DFT results

LiMnF3 (space group R-3) by r²SCAN -> maximum local spin moment 4.596 μB
C4 V1 Zr3 (space group #221) by SevenNet-0 (machine-learned potential) (remark: without LO-TO splitting) -> highest Γ-point phonon frequency 619 cm-1
hexagonal tungsten(VI) oxide (space group #191) by revPBE -> polycrystalline transverse sound velocity 4.237 km/s, Debye temperature from elastic constants 560.2 K [measured: WO3 (phase not stated): Debye temperature = 380 K (1 to 55 K, calorimetric, heat capacity)]
NiAs-type nickel bismuthide by PET-OMAD-S (machine-learned potential) (remark: without LO-TO splitting) -> highest Γ-point phonon frequency 210 cm-1
In4Se3S (space group P3m1), -0.75% biaxial strain in the (0001) plane by PBE+D3(BJ) -> lattice strain perpendicular to the (0001) planes 0.507 %
Ca2 Cd1 F8 Sn1 (space group #99) by PBE+D3(BJ) -> electron effective mass m* 0.79 m_e
Ba2 Cu3 O7 Sc1 (space group #47), at 8 GPa by GGA-PBE -> DOS near E$_{F}$ (about ±0.4 eV) 0.274 states/eV per atom
Sr2CaMoO6 (space group Fm-3m), at 8 GPa by CHGNet 0.3.0 (machine-learned potential) -> atomic volume 13.7 Å^3/atom [measured: Sr2CaMoO6 (P21/c) at ambient pressure: volume = 13.79 Å³/atom (diffraction)]
SnSi7 (space group P-4m2), on the lattice of GeSi7 by GFN1-xTB (tight binding) -> polycrystalline shear modulus in the Voigt-Reuss-Hill approximation 36.30 GPa, E$_{Hill}$ 97.12 GPa, elastic modulus C$_{11}$ 158.2 GPa, elastic modulus C$_{12}$ 58.08 GPa, elastic modulus C$_{13}$ 82.17 GPa, elastic modulus C$_{33}$ 137.5 GPa
cubic perovskite cesium cadmium chloride, +3% biaxial strain in the (001) plane, other dimensions held by GGA-PBEsol -> calculated E$_{g}$^dir 1.993 eV [measured: unstrained CsCdCl3 (P63/mmc): optical gap = 4.75 eV (optical absorption)]
barium aluminum tantalate (space group #123), +2% biaxial strain in the (001) plane by GGA-PBEsol (remark: doubtful) -> direction-averaged hole mass m$_{h}$ (harmonic mean) 1.341 m_e
wurtzite InP (space group P63mc) by GGA-PBE -> Debye temperature from elastic constants 289.4 K [measured: InP (zincblende, F-43m): Debye temperature = 424 K (200 K, calorimetric)]